Computed values

Formula & Space group & Case & Functional & Remark & Néel temperature from HSE06 energy mapping [K] & experiment \\
\hline
orthorhombic YFeO3 & Pnma & - & HSE06 fit to orders, Monte Carlo & classical, and 682 K with the quantum factor & 487 & Néel temperature 640 K \\
grattarolaite (Fe3O3(PO4)) & R3m & transition: Néel & HSE06 fit to orders, Monte Carlo & - & 205 & Néel temperature 175 K (magnetic susceptibility) \\
Sr2FeTaO6 & P21/c & - & HSE06 fit to orders, Monte Carlo & classical, and 36 K with the quantum factor & 26 & - \\
Mn₅O₈ & C2/m & transition: Néel & HSE06 fit to orders, Monte Carlo & - & 75 & Néel temperature 136 K (roughly) \\